Simulation summary

r2SCAN, Reuss's bound at 300 K predicts that LiAlSi (F-43m) has a r2SCAN Reuss-averaged bulk modulus at room temperature of 63.8 GPa.
r2SCAN+rVV10, Reuss's bound at 300 K gives Al2GeTe (I-42d) a r2SCAN Reuss-averaged bulk modulus at room temperature of 55.9 GPa.
r2SCAN, Reuss's bound at 300 K gives MgTi3N4 (Cmmm) a r2SCAN Reuss-averaged bulk modulus at room temperature of 248.7 GPa.
r2SCAN, Reuss's bound at 300 K gives SrGd2O4 (Pnma) a r2SCAN Reuss-averaged bulk modulus at room temperature of 102.2 GPa.
r2SCAN+rVV10, Reuss's bound at 300 K predicts that SnSe3 (P2_1/m) has a r2SCAN Reuss-averaged bulk modulus at room temperature of 17.5 GPa.
r2SCAN, Reuss's bound at 300 K gives wurtz-stannite Cu2MgSiSe4 a r2SCAN Reuss-averaged bulk modulus at room temperature of 62.4 GPa.
As measured, Fe3Al (Fm-3m) has a bulk modulus of 147 GPa (sound velocities). r2SCAN, Reuss's bound at 300 K gives Fe3Al (Fm-3m) a r2SCAN Reuss-averaged bulk modulus at room temperature of 143.5 GPa.
r2SCAN, Reuss's bound at 300 K gives La2MnPd9 (P4/mmm) a r2SCAN Reuss-averaged bulk modulus at room temperature of 119.4 GPa.
r2SCAN, Reuss's bound at 300 K gives Pt2Si (I4/mmm) a r2SCAN Reuss-averaged bulk modulus at room temperature of 216.4 GPa.
r2SCAN, Reuss's bound at 300 K predicts that LaCoNiAs2 (P4/nmm) has a r2SCAN Reuss-averaged bulk modulus at room temperature of 122.7 GPa.
r2SCAN, Reuss's bound at 300 K predicts that ZnScGaO4 (R3m) has a r2SCAN Reuss-averaged bulk modulus at room temperature of 179.4 GPa.
r2SCAN, Reuss's bound at 300 K gives Ti2Pt (I4/mmm) a r2SCAN Reuss-averaged bulk modulus at room temperature of 165.4 GPa.
r2SCAN+rVV10, Reuss's bound at 300 K predicts that ilmenite-type CuVO3 (R-3) has a r2SCAN Reuss-averaged bulk modulus at room temperature of 159.0 GPa.
r2SCAN, Reuss's bound at 300 K predicts that NbPd2 (Immm) has a r2SCAN Reuss-averaged bulk modulus at room temperature of 200.2 GPa.
r2SCAN, Reuss's bound at 300 K gives Mg6Cu16Si7 (Fm-3m) a r2SCAN Reuss-averaged bulk modulus at room temperature of 114.1 GPa.
r2SCAN, Reuss's bound at 300 K predicts that MnCoGa (I4mm) has a r2SCAN Reuss-averaged bulk modulus at room temperature of 141.7 GPa.
r2SCAN, Reuss's bound at 300 K gives WNi6Al (P4/mmm) a r2SCAN Reuss-averaged bulk modulus at room temperature of 217.3 GPa.
r2SCAN, Reuss's bound at 300 K predicts that FeCo3 (Pm-3m) has a r2SCAN Reuss-averaged bulk modulus at room temperature of 193.0 GPa.
r2SCAN, Reuss's bound at 300 K gives MAX-phase Ta2GaC a r2SCAN Reuss-averaged bulk modulus at room temperature of 202.1 GPa.
r2SCAN, Reuss's bound at 300 K predicts that ScHf2N3 (P-3m1) has a r2SCAN Reuss-averaged bulk modulus at room temperature of 246.3 GPa.
r2SCAN, Reuss's bound at 300 K predicts that ScCo2Sn2 (Pmmn) has a r2SCAN Reuss-averaged bulk modulus at room temperature of 92.9 GPa.
As measured, Sb (R-3m) has a bulk modulus of 38.3 GPa (298 K, isothermal). r2SCAN+rVV10, Reuss's bound at 300 K predicts that gray antimony (Sb) has a r2SCAN Reuss-averaged bulk modulus at room temperature of 32.1 GPa.
r2SCAN, Reuss's bound at 300 K gives ScPdZn (Cmcm) a r2SCAN Reuss-averaged bulk modulus at room temperature of 108.0 GPa.
r2SCAN, Reuss's bound at 300 K predicts that BiSc3Te2 (R-3m) has a r2SCAN Reuss-averaged bulk modulus at room temperature of 62.2 GPa.